Simulation summary

carbon tetraiodide [Fdd2, No. 43] was studied in PBEsol+D3, where its conduction-band effective mass equals 0.55 m₀.
Within DD-RSH-CAM, indium monoxide [P4_12_12, No. 92] is found to have a calculated bandgap energy of 4.29 eV.
Ag6Si2O7 [P2/c] (-1.5% uniaxial strain along [010]) was studied in r2SCAN0, where its onset energy of strong light absorption (abs. coeff. 10/μm) equals 3.706 eV, its reflectance (589 nm) equals 12.69 %, its index of refraction at 589 nm equals 2.107, its extinction coefficient at 589 nm equals 0.000, its index of refraction at 193 nm equals 2.116 and its extinction coefficient at 193 nm equals 0.713.
CH7N7O4 [Pc] (at 1 GPa) was studied in rVV10 (remark: doubtful), where its directional harmonic mean hole mass ⟨1/m_h*⟩⁻¹ equals 4.278 m₀.
Within rSCAN, IrNi3SiGe [P-6m2, No. 187] is found to have a calculated bandgap energy of 0.00 eV.
Within SevenNet-0+D3(BJ) (machine-learned potential), C7H4Br2S [P21/m] (remark: doubtful: it relaxed to a cell whose proportions differ from the given one's by over 8%) is found to have a lowest optical phonon frequency at Γ (imaginary shown as negative) of 12.39 cm⁻¹.
Within MACE-MPA-0 (machine-learned potential), Ti2Pd5Cu [I4/mmm, No. 139] is found to have an E_f of -0.53 eV atom⁻¹.
MnFe2Pt2Pd5 [P4mm, No. 99] (ε_biax = -1.6% in the (001) plane) was studied in PBEsol (remark: doubtful), where its strain-induced change in total energy equals 6.011 meV per atom.
Within HSE06, y-yttrium disilicate (applied [001]–[010] shear of +6.75%) is found to have a calculated bandgap energy of 7.01 eV.
HgZn4SSe4 [R3m] was studied in PET-MAD-S 1.6 (machine-learned potential), where its E_f equals -0.75 eV atom⁻¹.
RbKOsO2F4 [Cm, No. 8] was studied in r2SCAN, where its volume equals 15.6 Å3/atom.
Within HSE06, B7P3As2Sb2 [R3m, No. 160] (remark: doubtful: it includes the strain energy of another functional's geometry) is found to have an E_f of -0.04 eV atom⁻¹.
BaCr2O5 [Pmmn, No. 59] was studied in HSE06 (remark: doubtful), where its conduction-band effective mass equals 4.71 m₀.
In7AlSb8 [Pmm2, No. 25] (-3% uniaxial deformation along [001]) was studied in PBEsol, where its volume equals 25.9 Å3/atom.
Within PBEsol, half-Heusler YNiBi (ε_biax = +1% in the (001) plane) (remark: doubtful: the gap is so narrow that the bands may be crossed or inverted) is found to have a calculated lowest direct band-gap energy E_dir of 0.580 eV.
Within LDA, BaPdCl6 [R-3m] (remark: doubtful: it includes the strain energy of another functional's geometry) is found to have an E_f of -1.42 eV atom⁻¹.
Within r2SCAN, Cs4F3Br [Pmmm, No. 47] is found to have an E_f of -2.60 eV atom⁻¹.
WAu7 [I4/mmm, No. 139] was studied in HSE06, where its density of states N(E) averaged over approximately E_F ± 0.2 eV equals 0.299 states/eV per atom.
Within PET-OMAD-S (machine-learned potential), Pd4Al3Ga3 [Pm, No. 6] (ordering with Pm symmetry, 50% of pairs unlike) is found to have an energy difference ΔE with respect to the P2/c ordered configuration of 3.807 meV per atom.
Within PBEsol, SmZn2Ge2 [I4/mmm, No. 139] is found to have a magnetic moment per atom of 1.19 μB per atom.
Within r2SCAN, HfCuSn [P6_3mc, No. 186] is found to have a lattice parameter a of 4.444 Å, a c lattice constant of 6.422 Å, a crystal density of 10.91 g cm⁻³, a mean nearest-neighbour distance of 2.680 Å and a minimum nearest-neighbour distance for Sn of 2.606 Å. As measured, it has a = 4.437, c = 6.387 Å (polycrystal, powder X-ray diffraction).
Within HSE06, hexagonal FeGe [P6/mmm] is found to have a magnetic moment per atom of 1.35 μB per atom. As measured, FeGe (P213) has a net moment of 0.5 μB/atom (on a bulk sample).
Within MACE-MPA-0 (machine-learned potential), Ca3RuO6 [C2/m, No. 12] is found to have a G_VRH of 39.16 GPa, an aggregate Young's modulus Y (VRH) of 104.9 GPa, a ν_VRH of 0.339, a polycrystalline longitudinal elastic wave velocity v_l of 6.399 km/s, a S-wave velocity of the polycrystalline material of 3.157 km/s and an elastic-constant Debye temperature T_D of 444.1 K.
CeSn [Pm-3m] was studied in BLYP, where its density of states N(E) averaged over approximately E_F ± 0.2 eV equals 4.000 states/eV per atom, its mean magnitude of the group velocity on the Fermi surface equals 1.031 10⁵ m/s, its spin polarization ratio near the Fermi energy equals 67.22 % and its max. atomic spin moment m_s equals 0.948 μ_B.
Ge3Sn4 [P-3m1, No. 164] was studied in PBEsol (remark: doubtful: the average over energy may be far from the value at the Fermi level itself, and can even change the other way), where its density of states N(E) averaged over approximately E_F ± 0.2 eV equals 0.501 states/eV per atom.
Within LDA, Cd2HgSnTe4 [P1, No. 1] is found to have a conduction-band effective mass of 0.15 m₀.
Within PET-OMAD-S (machine-learned potential), Ta3Cu2Al4 [C2/m] is found to have a volume of 15.0 Å3/atom.
Within PET-OMat-S (machine-learned potential), zinc-blende SiGe [F-43m, No. 216] (-1% uniaxial deformation along [001]) is found to have a volume of 21.9 Å3/atom.
Within SOGGA, B5N3As2 [Cm] is found to have a volume of 8.5 Å3/atom.
Within r2SCAN, CoC6N6H3 [P-31m] is found to have an E_f of 0.25 eV atom⁻¹.
Pd2Sn3 [P-3m1, No. 164] was studied in LDA, where its density of states N(E) averaged over approximately E_F ± 0.2 eV equals 0.465 states/eV per atom.
RbPbBi [P6_3mc, No. 186] was studied in HSE06, where its calculated lowest direct band-gap energy E_dir equals 0.559 eV.